Calculated properties

Task: estimate the Boltzmann equation in r2SCAN+rVV10 result for SnSb₂Te₄ in R3m, No. 160 (remark: without scattering by electrons; metallic, and in good metals electrons carry most of the heat; the lattice part leaves out scattering by electrons, so may be too high).
Answer: κL,max/κL,min at room temperature (r2SCAN, BTE) 3.39, smallest principal value of the lattice thermal conductivity tensor at room temperature from the Boltzmann transport equation with r²SCAN 0.47 W/mK and isotropic average of the lattice thermal conductivity tensor at room temperature (Boltzmann transport, r2SCAN meta-GGA) 1.21 W/mK
As measured, SnSb2Te4 (R-3m) has a thermal conductivity of 0.56 W/(m K) (320 K, less the electrons' part).